Computed values

Q: What does DFT-PBEsol give for Sr2CuO3 [Immm] (+1% biaxial strain in the (001) plane)?
A: The a-axis lattice constant is 3.530 angstrom, the b-axis lattice constant is 3.955 angstrom, the c-axis length is 12.44 angstrom, the crystallographic density Dx is 5.484 g/cm3, the avg. NN distance rNN is 2.115 angstrom and the shortest Sr nearest-neighbour distance is 2.472 angstrom.
As measured, Sr2CuO3 (Immm) has a = 3.496 Å (X-ray powder diffraction, on the paper's own axes).

Task: estimate the r²SCAN+D3(BJ) result for wurtzite InP.
Answer: volume 25.3 Å3/atom
When InP (F-43m) is measured, the volume is 25.03 Å³/atom (diffraction).

Task: estimate the PET-MAD-S 1.6 (machine-learned potential) result for NbP (niobium phosphide) [#109] (-3% biaxial strain in the (001) plane).
Answer: volume 15.5 Å3/atom

Task: estimate the DFT-PBEsol result for Ni₃In₂PBr [#160].
Answer: near-Fermi-level density of states (DOS, window half-width ≈ 0.2 eV) 0.464 states/eV per atom, GH 38.39 GPa, Young's modulus (Voigt–Reuss–Hill average) 100.2 GPa, c11 131.4 GPa, c12 59.39 GPa and c13 58.54 GPa

Q: What does GFN1-xTB (tight binding) give for 2H-SiC (+2% biaxial strain in the (11-20) plane)?
A: The frequency of the lowest Γ-point optical mode (negative values denote imaginary frequencies) is 236.1 cm-1.

Task: estimate the PBEsol+D3(BJ) result for ZnGa₂S₄ (zinc gallium sulfide) [#111].
Answer: relative total energy (I4̄ phase taken as zero) 3.71 meV atom⁻¹

Task: estimate the DFT-PBE result for K₃TaBi₂O₉ (potassium tantalum bismuth oxide) [#123] (on the lattice of K3TaNb2O9) (remark: doubtful).
Answer: near-Fermi-level density of states (DOS, window half-width ≈ 0.4 eV) 0.111 states/eV per atom

Task: estimate the GFN1-xTB (tight binding) result for Ge3C2 [Cm] (remark: doubtful: it relaxed to a cell whose proportions differ from the given one's by over 8%).
Answer: computed VBM–CBM gap 0.00 eV